Calculated properties

Task: estimate the DFT-r2SCAN result for AlGdF6 (Fm-3m, #225).
Answer: formation energy -4.1 eV/atom

Q: What does r²SCAN+U give for Fe2LaSrO6 (C2/m, #12)?
A: The formation energy is -2.5 eV/atom.

Q: What does DFT-HSE06 give for α-TiY2O5?
A: The calculated least direct gap is 5.40 eV, the density is 4.76 g/cm³ and the energy above competing phases is -29 meV/atom.

Q: What does DFT-r2SCAN give for Lu3PS3 (Pmmm)?
A: The density is 6.74 g/cm³, the energy above competing phases is 37 meV/atom and the cohesive energy is 5.74 eV/atom.

Task: estimate the DFT-HSE06 result for Ba3Zr2O7 (I4/mmm).
Answer: calculated band gap 4.7 eV

Q: What does DFT-PBEsol give for AlNi6Mn (P4/mmm, #123)?
A: The largest atomic moment is 2.90 μB, the magnetisation is 0.65 T, the size of the spin polarisation at Fermi level is 29 % and the lead of parallel spins over the best other order is 40 meV per magnetic atom.
Experimentally, AlNi6Mn (alloy, Pm-3m) has a saturation moment per atom of 0.4662 μB (vibrating sample magnetometer down to 4.2 K).

Task: estimate the r²SCAN+U result for CoMgSr3O6 (R-3c, #167).
Answer: formation energy -2.6 eV/atom

Task: estimate the r²SCAN+U result for RuTiMn2O6 (R3, #146).
Answer: largest atomic moment 4.04 μB, magnetisation 0.86 T and lead of parallel spins over the best other order 23.8 meV per magnetic atom

Q: What does r²SCAN+U give for wolframite indium tantalate (P2/c, #13)?
A: The magnetic moment is 0.0 μB/atom.

Q: What does DFT-r2SCAN give for Na2GeO3 (Cmc21)?
A: The density is 3.36 g/cm³, the energy above competing phases is -60 meV/atom and the cohesive energy is 4.37 eV/atom.
Experiment gives it a density of 3.31 g/cm³ (295 K).

Q: What does DFT-PBE give for BiBa2O (I4/mcm, #140)?
A: The magnetic moment is 0.0 μB/atom.

Q: What does a fit to the RPA's screening (on r²SCAN's bands) give for AuLaSeS (Pbcm, #57)?
A: The inverse range of the screening is 1.32 Å⁻¹.

Task: estimate the DFT-r2SCAN result for NiSrSi (P213, #198).
Answer: magnetic moment 0.0 μB/atom

Q: What does DFT-PBE give for NbCuCs2Se4 (Fddd, #70)?
A: The formation energy is -1.0 eV/atom.

Q: What does DFT-r2SCAN give for Mo2Cr2Si2N7 (P-3m1, #164)?
A: The magnetic moment is 0.0 μB/atom.

Task: estimate the DFT-r2SCAN result for PtZrH (Cmcm, #63).
Answer: density 12.15 g/cm³, energy above competing phases 113 meV/atom, cohesive energy 5.37 eV/atom and states at Fermi level 0.39 per eV per atom

Q: What does DFT-r2SCAN give for NiTiAs (Pnma, #62)?
A: The formation energy is -0.8 eV/atom.

Q: What does r²SCAN+rVV10 give for CrBeCs2Cl6 (P-1, #2)?
A: The density is 3.24 g/cm³, the energy above competing phases is 8 meV/atom and the cohesive energy is 3.66 eV/atom.

Q: What does DFT-PBEsol give for Co3FeY2 (P63/mmc, #194) (remark: the magnetic order is undecided)?
A: The magnetic moment is 0.7 μB/atom.

Q: What does AFQMC on cohesion (with the RPA's size correction) give for K2CsP (Fm-3m, #225)?
A: The cohesive energy by AFQMC is 1.78 eV per atom and the share of the cohesive energy that comes from correlation is 66 %.

Q: What does r²SCANh give for H-lanthanum borate?
A: The magnetic moment is 0.0 μB/atom.

Q: What does DFT-PBE give for ErNiSn (P-62m) (remark: 4f levels left out)?
A: The calculated band gap is 0.0 eV.

Task: estimate the r²SCAN+rVV10 result for Cs2NaVBr6 (Fm-3m).
Answer: volume 32 Å³/atom

Task: estimate the DFT-PBE result for Ir7Yb4Sb6 (Im-3m, #229).
Answer: formation energy -0.6 eV/atom